Simulation summary

formula	space group	system	functional	remark	result	lab value
Ba5Zn4Ga	P4/mmm	(110) surface, 8.5 Å film	HSE	-	WF 2.51 eV	-
Y6CoCu5	C2/m, #12	Ni-on-Cu substitution (site 2 of 3), 1 in every 10 substituted	r²SCAN	-	mean density of states in a window of roughly ±0.4 eV centred on EF 0.671 states/eV per atom	-
CdZnS2	Pna21, #33	(100)-oriented surface, 10.2 Å thick film	HSE	-	electron affinity (EA) 3.77 eV	-
CaTaAs2	R-3m, #166	P-on-As substitution, 1 in every 14 substituted	r²SCAN	-	mean density of states in a window of roughly ±0.4 eV centred on EF 0.412 states/eV per atom	-
Zr6RuS	P-1	-	HSE	-	calculated E_gap 0.00 eV	-
Sc3SnN2	P63/mmc	neutral Sn interstitial, 36-atom cell, from the pure elements	HSE	doubtful: it includes the strain energy of another functional's geometry	E_form 6.07 eV	-
BaSrPbS4	P21/m, #11	-	DFT-LDA	-	direction-averaged hole mass mh (harmonic mean) 0.520 m_0	-
GaAl2N3	P31m, #157	(10-10)-oriented surface, 4.7 Å thick film	GGA-PBEsol	-	calculated min. direct gap 1.738 eV	GaAl2N3 (alloy, P63mc): band gap = 4.87 eV (film, optical transmittance and reflectance)
Bi2S2Se	Immm, #71	As-on-Se substitution, As doping level: 20%	MN15	doubtful: the cells may differ in a second way, such as a distortion that only some of them made, so their differences needn't come from the stated change	calculated width of the largest electronic gap close to EF 2.481 eV; calculated ε(lowest unoccupied) − ε(highest occupied) 2.481 eV	-
Mg2HgSe3	Cc, #9	Ag-on-Hg substitution, 1 in every 6 substituted	optB86b-vdW	-	calculated width of the largest electronic gap close to EF 1.191 eV; calculated ε(lowest unoccupied) − ε(highest occupied) 0.000 eV	-
Co3PdNi2	P3m1	(11-20) surface, 7.6 Å film	HSE	doubtful	WF 4.33 eV	-
Ba2SrCa	P4mm, #99	(110)-oriented surface, 10.1 Å thick film	GGA-PBEsol	-	surface energy 0.40 J/m²	-
SnGe3S2Se2	R3m, #160	(11-20)-oriented surface, 9.8 Å thick film	GGA-PBEsol	-	IP 4.60 eV	-
Sr6Y3CdAg5	Pmc21	middle pair	HSE12s	doubtful: it includes the strain energy of another functional's geometry	defect pairing energy (negative when pairing is favourable) -0.015 eV	-
perovskite LaNiO3	R-3c, #167	-	GGA-PBEsol	-	net magnetization 0.05 μB/atom	-
HfRhCuZn	F-43m, #216	(110)-oriented surface, 4.4 Å thick film	SOGGA	-	calculated E_gap 0.00 eV	-
Mg5Al9	R-3m, #166	-	DFT-LDA	-	mean density of states in a window of roughly ±0.4 eV centred on EF 0.404 states/eV per atom	-
Sr2PdGa10	I4/mmm	(101) surface, 8.6 Å film	SG4	doubtful: it includes the strain energy of another functional's geometry	surface energy 0.98 J/m²	-
RuOs3Te4Se4	C2/m, #12	-	PET-MAD-S 1.6 (machine-learned potential)	-	average volume per atom 21.2 Å3/atom	-
MnGa3	P42/mnm, #136	-	GGA-PBEsol	-	net magnetization 0.25 μB/atom	-
Sc5Ru4Au	P4/mmm, #123	(101)-oriented surface, 9.4 Å thick film	DFT-LDA	doubtful: it includes the strain energy of another functional's geometry	surface energy 2.48 J/m²	-
thallium periodate	I41/a, #88	(001)-oriented surface, 12.6 Å thick film	r2SCAN+SOC	-	surface energy 0.18 J/m²	-
LaPdIn	P-62m, #189	(10-10)-oriented surface, 6.6 Å thick film	HSE	-	mean density of states in a window of roughly ±0.2 eV centred on EF 0.492 states/eV per atom	-
TlGeF2Br	P21/m, #11	freestanding sheet, layer count 1	GW (G₀W₀@r2SCAN)	doubtful: the cell may not be fully relaxed	calculated E_gap 5.34 eV	-